DFT results

compound; symmetry; system; method; cell volume per atom [Å^3/atom]; experiment
diamond-cubic germanium; Fd-3m, cubic; at 2 GPa; Tersoff (force field); 22.1; Ge (Fd-3m) at ambient pressure: volume 22.63 Å³/atom (298 K, diffraction)
Ti3WAl2C2; P3m1; -; PBE; 13.7; -
L12 YPt3; Pm-3m; -; LDA; 16.4; volume 16.84 Å³/atom (diffraction)
germanium monosulfide; P-6m2, hexagonal; -; MACE-MPA-0 (machine-learned potential); 20.5; GeS (Pnma): volume 20.48 Å³/atom (diffraction)
AuSn3; Pm-3m, cubic; -; PBEsol; 23.7; -
rutile ruthenium dioxide; -; -; GFN1-xTB (tight binding); 10.5; volume 10.45 Å³/atom (diffraction)
yttrium hexaboride; Pm-3m, cubic; +4.5% biaxial strain in the (001) plane; r2SCAN; 10.6; -
rock salt strontium oxide; -; at 12 GPa; r2SCAN+D3(BJ); 15.5; SrO (Fm-3m) at ambient pressure: volume 17.19 Å³/atom (298 K, diffraction)
ordered Ge0.25Si0.75; P3m1, trigonal; -1.5% uniaxial strain along [0001]; PET-OMAD-S (machine-learned potential); 20.4; -
Nb4Fe3RuSb4; P-43m, cubic; -; PBEsol; 17.6; -
cubic Na3SbSe4; I-43m; +0.5% biaxial strain in the (001) plane; revPBE; 29.3; unstrained Na3SbSe4 (I-43m): volume 26.38 Å³/atom (diffraction)
TiO; P-6m2; -; PW91; 9.8; TiO (Fm-3m): volume 9.89 Å³/atom (diffraction)
NaCl-type lanthanum phosphide; -; -; PET-OMAD-S (machine-learned potential); 26.9; volume 27.18 Å³/atom (diffraction)
delta-tungsten mononitride; -; -; r2SCAN; 10.2; volume 10.23 Å³/atom (diffraction)
ordered In0.5Al0.5Sb; P3m1, trigonal; -; PBE; 33.0; -
bcc niobium; -; -; PBEsol; 17.5; volume 18.07 Å³/atom (diffraction)
Al2Cu; P-3m1, trigonal; -; SevenNet-l3i5 (machine-learned potential); 14.6; Al2Cu (I4/mcm): volume 14.96 Å³/atom (diffraction)
rock salt strontium telluride; Fm-3m, cubic; at 1 GPa; LDA; 34.1; -
rock-salt SrS; Fm-3m; -; PET-OMat-S (machine-learned potential); 27.9; volume 27.14 Å³/atom (diffraction)
tetragonal lithium indium oxide; -; +1% biaxial strain in the (001) plane; PET-OMAD-S (machine-learned potential); 11.0; -
beta-cobalt aluminide; -; -1.6% biaxial strain in the (001) plane; PET-OMat-S (machine-learned potential); 11.4; -
α-quartz beryllium fluoride; -; -; PBE; 12.1; volume 11.21 Å³/atom (100 K, diffraction)
rock salt sodium chloride; -; at 6 GPa; PBE+D3(BJ); 18.8; NaCl (Fm-3m) at ambient pressure: volume 21.99 Å³/atom (293 K, diffraction)
Cu3Au-type NbIr3; -; -; PBEsol; 14.6; volume 14.75 Å³/atom (diffraction)
PtRh; R-3m, rhombohedral; -; PBEsol; 14.3; -
ZrIn; P4/nmm, tetragonal; -; rVV10; 23.8; -
Ti2TaC2N; P-3m1, trigonal; -; PBEsol; 10.1; -
β1-Cu3Al; -; -; EAM (force field); 11.3; -
half-Heusler ScAuSn; F-43m; -; PET-OMat-S+D3(BJ) (machine-learned potential); 22.2; volume 22.04 Å³/atom (diffraction)
zinc blende ZnSe; -; -1% biaxial strain in the (111) plane; LAK; 23.5; unstrained ZnSe (F-43m): volume 22.55 Å³/atom (diffraction)
ordered NaI0.5Br0.5; P4/mmm, tetragonal; -; LDA; 27.6; -
CsCl-type AuZn; -; -; PBE+D3; 15.9; volume 16.23 Å³/atom (diffraction)